{"formula": "Ca2Co3O8", "sg": "C2/m, No. 12", "case": "Ru_Co (site 1 of 2), site fraction 1/6", "xc": "GGA-PBEsol", "density of electronic states g(E) within roughly 0.4 eV on either side of the Fermi level [states/eV per atom]": 0.572, "degree of spin polarisation around EF [%]": -45.68, "net spin magnetic moment per cell [Bohr magnetons]": 5.06, "highest spin moment of any atom [Bohr magnetons]": 0.601}
{"formula": "MgBiO3", "sg": "R-3", "case": "neutral Li interstitial, 70-atom cell, from the pure elements", "xc": "r2SCAN+D3(BJ)-ATM", "remark": "doubtful: this method may have relaxed the cell to another structure than the given one", "formation energy [eV]": -2.3}
{"formula": "Ag2Cu5 (11-20)", "sg": "R-3m, No. 166", "case": "slab thickness = 5.3 Å", "xc": "r2SCAN+D3(BJ)-ATM", "electron work function [eV]": 4.3}
{"formula": "Zn3Mo2O9", "sg": "P21/m, No. 11", "case": "Ti_Zn (site 2 of 3), site fraction 1/6", "xc": "PBEsol+SOC", "net spin magnetic moment per cell [Bohr magnetons]": 1.993, "highest spin moment of any atom [Bohr magnetons]": 0.758, "largest magnitude of the atomic orbital moment μL [Bohr magnetons]": 0.018}
{"formula": "C", "sg": "P6/mmm, No. 191", "measured": "C (diamond, Fd-3m): band gap 5.5 eV (bulk)", "xc": "HSE", "calculated Eg [eV]": 0.0}
{"formula": "Sc3Te4", "sg": "Cmmm, No. 65", "xc": "r2SCAN+SOC", "density of electronic states g(E) within roughly 0.4 eV on either side of the Fermi level [states/eV per atom]": 0.407}
{"formula": "Ti2Ir3Rh3", "sg": "P-6m2", "case": "neutral Ti vacancy (site 1 of 2), 24-atom cell, from the pure elements", "xc": "r2SCAN+rVV10", "formation energy [eV]": 4.8}
{"formula": "Cd2Sc3Ag", "sg": "P4/mmm, No. 123", "xc": "GGA-PBEsol", "bulk elastic modulus [GPa]": 81}
{"formula": "CrSiTe3", "sg": "R-3, No. 148", "measured": "saturation moment per atom 0.572 μB (single crystal, 2 K, SQUID magnetometry)", "xc": "rev-vdW-DF2", "magnetic moment per atom [μB/atom]": 0.6}
{"formula": "ZrGa2Al (100)", "sg": "I-4m2, No. 119", "case": "slab thickness = 7.7 Å", "xc": "HISS", "calculated Eg [eV]": 0.0}
{"formula": "Ir3S8", "sg": "R-3, No. 148", "case": "Cl_S (4-fold site), site fraction 1/24", "xc": "GGA-PBEsol", "density of electronic states g(E) within roughly 0.4 eV on either side of the Fermi level [states/eV per atom]": 0.242}
{"formula": "Mg4CuGa", "sg": "C2/c, No. 15", "case": "Ga_Mg^{0} (12-fold site), 24-atom supercell", "xc": "GAM", "density of electronic states g(E) within roughly 0.4 eV on either side of the Fermi level [states/eV per atom]": 0.364}
{"formula": "Bi2S2Se", "sg": "R-3m, No. 166", "case": "ultrathin sheet, 2L", "xc": "N12-SX", "IP [eV]": 6.7}
{"formula": "FePtPd6Ni8", "sg": "Cmmm, No. 65", "xc": "EAM (force field)", "volume per atom [A^3/atom]": 13}
{"formula": "Co8Ni", "sg": "I4/mmm, No. 139", "xc": "HSE", "density of electronic states g(E) within roughly 0.4 eV on either side of the Fermi level [states/eV per atom]": 0.417, "degree of spin polarisation around EF [%]": -60.25, "highest spin moment of any atom [Bohr magnetons]": 1.993}
{"formula": "CoAsS", "sg": "Pmn21", "case": "neutral As-on-Co antisite, 24-atom cell", "xc": "WC", "density of electronic states g(E) within roughly 0.4 eV on either side of the Fermi level [states/eV per atom]": 0.314}